Computed values

* AlMn$_{4}$Ge (Pmc2$_{1}$, no. 26): HSE06 density of states within about 0.4 eV of the Fermi energy 0.357 states/eV per atom, spin polarization ratio near the Fermi energy -27.41 %, largest atomic spin magnetic moment 4.184 μ_B
* Ga$_{3}$ZnPu$_{2}$ (R$\bar{3}$m, no. 166): r2SCAN computed energy gap 0.00 eV
* Ag$_{2}$MgBa$_{2}$ (P4/mbm, no. 127), neutral magnesium vacancy defect, 30-site supercell, all Δμ = 0 relative to the elemental phases: PET-MAD-S 1.6 (machine-learned potential) energy of formation 0.38 eV
* hexagonal CsVCl3 (P63/mmc), (11-20) surface, 10.8 Å film: HSE06 (remark: not the ground state) surface energy γ 0.16 J m-2
* InZnZr$_{2}$ (Pmmm, no. 47), (110) face, thickness t = 7.4 Å: r2SCAN density of states within about 0.2 eV of the Fermi energy 1.192 states/eV per atom
* V$_{2}$Ta$_{2}$PbO$_{11}$ (R$\bar{3}$m, no. 166): SevenNet-l3i5 (machine-learned potential) average volume per atom 15.8 Å^3/atom
* hexagonal Gd2O2S (P-3m1), (10-11) surface, 5.9 Å film: HISS computed energy gap 1.13 eV [measured: bulk Gd2O2S (P-3m1): optical gap 4.6 eV (roughly, at an unstated temperature)]
* ReLaNa$_{2}$N$_{4}$ (C2, no. 5): r2SCAN0 median of the optical transition energies 7.127 eV
* In6Ga2Te3Se5 (P3m1), neutral In vacancy (site 4 of 6), 48-atom cell: rVV10 average outward relaxation of the first-neighbor shell around the defect -0.771 Å, maximum change in position of a host atom 1.824 Å
* Nb2Co2GaBi (I-42d): r2SCAN unit-cell parameter a 5.888 Å, c 11.73 Å
* CuSr$_{2}$O$_{3}$ (Immm, no. 71), hydrogen-for-oxygen substitution (next to 2 Cu), 6.67% H doping: TM density of states within about 0.4 eV of the Fermi energy 0.157 states/eV per atom
* RhLiSe$_{2}$ (P$\bar{3}$m1, no. 164), (10$\bar{1}$0) face, thickness t = 13.0 Å: HSE06 valence band maximum below the vacuum level 5.92 eV
* SnPd$_{4}$Sc$_{2}$Mg (R$\bar{3}$m, no. 166), neutral palladium vacancy defect (next to 3 Mg, 6 Pd, 4 Sc and 1 Sn), 32-site supercell, all Δμ = 0 relative to the elemental phases: PET-OMat-S (machine-learned potential) energy of formation 1.59 eV
* Ti6Ga2As (P-62m), Li substituting for Ga, 25% Li: HSE06 density of states within about 0.4 eV of the Fermi energy 0.597 states/eV per atom
* Zn$_{2}$Au$_{2}$Pd$_{5}$ (C2/m, no. 12): r2SCAN density of states within about 0.4 eV of the Fermi energy 0.461 states/eV per atom
* Zr$_{4}$N$_{3}$ (P$\bar{1}$, no. 2), oxygen-for-nitrogen substitution (site 1 of 2), 1 in every 12 substituted: r2SCAN+D3(BJ)-ATM substitutional energy -1.45 eV
* GaZr$_{2}$N (R3m, no. 160), neutral gallium vacancy defect, 28-site supercell, all Δμ = 0 relative to the elemental phases: r2SCAN-L (remark: doubtful: it includes the strain energy of another functional's geometry) energy of formation 2.75 eV
* Ca$_{4}$Sr$_{3}$Ba$_{2}$ (C2/m, no. 12): HSE06 density of states within about 0.2 eV of the Fermi energy 1.071 states/eV per atom
* Ba4Hg2AsP3 (Cm): MACE-MPA-0 (machine-learned potential) average volume per atom 31.8 Å^3/atom
* B$_{8}$C$_{4}$Se$_{3}$S (C2, no. 5): MACE-MPA-0 (machine-learned potential) incompressibility 202 GPa
* La$_{8}$Ge$_{5}$Te (I$\bar{4}$, no. 82), neutral lanthanum vacancy defect (9-fold site), supercell size: 28 atoms: WC density of states within about 0.4 eV of the Fermi energy 0.630 states/eV per atom
* In$_{2}$CdGeO$_{6}$ (R3, no. 146), neutral interstitial neon, 40-site supercell, all Δμ = 0 relative to the elemental phases: WC (remark: doubtful: it includes the strain energy of another functional's geometry) energy of formation 2.27 eV
* Al$_{2}$Ti$_{5}$N$_{3}$ (R$\bar{3}$m, no. 166), neutral aluminum-on-titanium antisite (site 2 of 3), supercell size: 40 atoms: LDA density of states within about 0.4 eV of the Fermi energy 0.453 states/eV per atom
* SnAgNb$_{4}$C$_{2}$ (P$\bar{6}$m2, no. 187), (11$\bar{2}$0) face, thickness t = 6.3 Å: PBEsol work function φ 3.74 eV
* Fe$_{2}$ZrSr$_{3}$O$_{9}$ (P$\bar{3}$m1, no. 164), rhodium-for-iron substitution, 1 in every 6 substituted: r2SCAN+rVV10 density of states within about 0.4 eV of the Fermi energy 0.113 states/eV per atom, spin polarization ratio near the Fermi energy -4.05 %, net spin magnetic moment per cell 19 μ_B, largest atomic spin magnetic moment 3.628 μ_B
* BiSnCuTe$_{3}$ (P2$_{1}$/m, no. 11), (010) face, thickness t = 8.5 Å: sX-LDA computed direct gap E$_{g}$,dir 1.375 eV
* HfZr7N8 (P-6m2), S substituting for N (site 1 of 4), 3.12% S: r2SCAN unit-cell parameter a 3.194 Å, c 22.06 Å, average distance from the impurity site to the 6 nearest atoms 2.446 Å, relative change in volume per atom 1.462 %
* InLaO$_{3}$ (P6$_{3}$/mmc, no. 194), yttrium-for-lanthanum substitution, 1 in every 6 substituted: r2SCAN unit-cell parameter a 3.797 Å, c 12.35 Å, average distance from the impurity site to the 6 nearest atoms 2.304 Å, relative change in volume per atom -1.787 %
* Nb3MoAl2C2 (P3m1): r2SCAN unit-cell parameter a 3.090 Å, c 13.76 Å, crystal density 6.606 g cm⁻³, mean NN distance 2.324 Å, shortest interatomic distance d$_{min}$ 2.115 Å
* In$_{2}$ScYN$_{4}$ (P4mm, no. 99), (110) face, thickness t = 4.7 Å: r2SCAN surface energy γ 0.98 J m-2
* Al$_{4}$P$_{2}$AsSb (P3m1, no. 156), (11$\bar{2}$0) face, thickness t = 6.0 Å: HSE06 mean NN distance 2.396 Å, slab thickness between the outermost nuclei 4.934 Å, shortest interatomic distance d$_{min}$ 2.300 Å
* Nb4InTe4Se4 (F-43m), (001) surface, 11.0 Å film: PBEsol computed energy gap 0.00 eV